Simulation summary

- fcc Ni: DFT-LDA mean density of states in a window of roughly ±0.2 eV centred on EF 1.613 states/eV per atom, mean Fermi speed 2.953 10⁵ m/s, spin polarization P close to the Fermi level -79.20 %, largest local magnetic moment (spin contribution) 0.616 Bohr magnetons [observed: ordered moment 0.6 μB (for Ni, reduced to saturation at 0 K)]
- Nb2CN (P3m1), (0001) in-plane biaxial strain of +3%: GGA-PBEsol mean density of states in a window of roughly ±0.2 eV centred on EF 0.579 states/eV per atom, mean Fermi speed 4.465 10⁵ m/s, average in-plane stress (tensile positive) 1.255 GPa